Simulation summary

[DFT-LDA] AlCoNiRu (#47): net moment = 0.55 μB per atom
[optB86b-vdW] BaMoF6 (R-3m): net moment = 0.25 μB per atom
[revTPSS] pyrochlore Lu2O7V2, at 12 GPa: net moment = 0.18 μB per atom [measured: Lu2O7V2 (Fd-3m): net moment = 0.176 μB/atom (at 5 K, by magnetisation measurements, on a polycrystal)]
[HSE06 hybrid DFT] DyPtSi3 (#107): net moment = 1.00 μB per atom
[HSE06 hybrid DFT] Au4V (#87) (remark: not the ground state): net moment = 0.43 μB per atom [measured: saturation moment per atom = 0.184 μB (Ni4Mo type)]
[r²SCAN+SOC] inverse Heusler CoFe2Si (#216): net moment = 1.31 μB per atom [measured: saturation moment per atom = 1.22 μB (polycrystal, 5 K, SQUID magnetometry at 5 T)]
[SCAN] WRu2Ni (I4/mmm), on the lattice of WCo2Ni: net moment = 0.00 μB per atom
[DFT-LDA] MnSnZn (#129) (remark: not the ground state): net moment = 0.82 μB per atom